First-principles data

NbVN2 in Pmm2
functional: r2SCAN
a: 2.769 Å
cell parameter along the b axis: 2.860 Å
unit-cell edge length c: 4.923 Å
calculated density: 7.321 g/cm^3
average nearest-neighbor distance: 2.132 Å

orthorhombic FeCoPdNi in Pmmm, uniaxial [100] strain of -1%
functional: PBEsol
a: 3.523 Å
cell parameter along the b axis: 3.602 Å
unit-cell edge length c: 3.701 Å
calculated density: 9.894 g/cm^3
average nearest-neighbor distance: 2.519 Å
shortest center-to-vertex distance in the Fe coordination polyhedron: 2.519 Å

PdIn in Pm-3m, at 3 GPa
functional: PBEsol
a: 3.226 Å
calculated density: 10.94 g/cm^3
average nearest-neighbor distance: 2.794 Å
shortest center-to-vertex distance in the Pd coordination polyhedron: 2.794 Å
longest Pd–neighbour distance in the first coordination sphere: 2.794 Å
volume change: -2.036 %
experiment: PdIn (Pm-3m) at ambient pressure: a = 3.243 Å

alpha-Hf, at 4.5 GPa
functional: PBEsol
a: 3.115 Å
unit-cell edge length c: 4.942 Å
calculated density: 14.28 g/cm^3
average nearest-neighbor distance: 3.056 Å
shortest center-to-vertex distance in the Hf coordination polyhedron: 3.056 Å
longest Hf–neighbour distance in the first coordination sphere: 3.115 Å
experiment: Hf (alpha, close-packed hexagonal, P63/mmc) at ambient pressure: a = 3.197, c = 5.057 Å; Hf (α, P63/mmc) at ambient pressure: density 13.3 g/cm³